DFT results

Ga<sub>2</sub>Al<sub>2</sub>NAsP<sub>2</sub> (space group Pm)
functional: GFN1-xTB (tight binding)
mean atomic volume: 20 Å^3/atom

HfSnS<sub>3</sub>O (space group Cm)
functional: DFT-PBE
mean atomic volume: 22 Å^3/atom

Cs<sub>4</sub>SnPb<sub>3</sub>Cl<sub>12</sub> (space group Im-3m)
functional: MACE-MPA-0 (machine-learned potential)
mean atomic volume: 38 Å^3/atom

quartz (SiO<sub>2</sub>) (space group P3<sub>2</sub>21)
functional: rigid-ion Morse (force field)
mean atomic volume: 13 Å^3/atom
experiment: volume = 12.56 Å³/atom (diffraction)

ordered Sn<sub>0.5</sub>Si<sub>2.5</sub>N<sub>4</sub> (space group Pm)
functional: PET-OMat-S+D3(BJ) (machine-learned potential)
mean atomic volume: 11 Å^3/atom

ordered Al<sub>0.25</sub>In<sub>0.5</sub>Ga<sub>0.25</sub>Te (space group I222)
functional: AM05
mean atomic volume: 29 Å^3/atom

anatase HfO<sub>2</sub>
functional: MACE-MPA-0 (machine-learned potential)
mean atomic volume: 14 Å^3/atom
experiment: HfO2 (P21/c): volume = 11.53 Å³/atom (diffraction)

NiAl2 (space group C2/m)
functional: DFT-PBEsol
mean atomic volume: 13 Å^3/atom

ordered BiAsSe<sub>0.5</sub>Te<sub>2.5</sub> (space group P2/m)
functional: PBE+D3(BJ)
mean atomic volume: 30 Å^3/atom

ordered MnP<sub>0.5</sub>As<sub>0.5</sub> (space group Pmc2<sub>1</sub>)
functional: PET-OMat-S (machine-learned potential)
mean atomic volume: 13 Å^3/atom

TiCo (space group P4/mmm)
functional: PET-OMat-S (machine-learned potential)
mean atomic volume: 13 Å^3/atom

Sr2ZnS3 (space group Pnma)
functional: PET-MAD-S 1.6+D3(BJ) (machine-learned potential)
mean atomic volume: 23 Å^3/atom

zinc-blende AlP (space group F-43m)
functional: GFN1-xTB (tight binding)
mean atomic volume: 21 Å^3/atom

cubic AlSb
functional: PET-OMat-S (machine-learned potential)
mean atomic volume: 30 Å^3/atom
experiment: volume = 28.86 Å³/atom (diffraction)

ordered Cd<sub>0.5</sub>Zn<sub>0.5</sub>S (space group P-4m2)
functional: PET-OMat-S (machine-learned potential)
mean atomic volume: 23 Å^3/atom

4H-SnS<sub>2</sub>
functional: PET-OMat-S+D3(BJ) (machine-learned potential)
mean atomic volume: 23 Å^3/atom

In<sub>2</sub>ScGaAl<sub>4</sub>O<sub>12</sub> (space group P1)
functional: DFT-PBEsol
remark: doubtful: it relaxed to a cell whose proportions differ from the given one's by over 8%
mean atomic volume: 11 Å^3/atom

YScTaNbO<sub>8</sub> (space group P2)
functional: DFT-PBEsol
mean atomic volume: 12 Å^3/atom

ordered K<sub>0.5</sub>Na<sub>1.5</sub>Ag<sub>4</sub>S<sub>3</sub> (space group Cm)
functional: DFT (r2SCAN)
mean atomic volume: 21 Å^3/atom

Ca<sub>2</sub>Si<sub>2</sub>As<sub>3</sub>Br<sub>3</sub> (space group Cm)
functional: DFT-PBEsol
mean atomic volume: 27 Å^3/atom

cubic SrNbO<sub>3</sub>
functional: SevenNet-l3i5 (machine-learned potential)
mean atomic volume: 14 Å^3/atom
experiment: SrNbO3 (Pnma): volume = 13.07 Å³/atom (diffraction)

WNb (space group Cmmm)
functional: PET-OMat-S (machine-learned potential)
mean atomic volume: 17 Å^3/atom

In<sub>2</sub>PBr (space group Pmn2<sub>1</sub>)
functional: PBE+D3(BJ)
mean atomic volume: 29 Å^3/atom

Ge-III
functional: DFT-PBEsol
mean atomic volume: 21 Å^3/atom
experiment: volume = 20.45 Å³/atom (diffraction)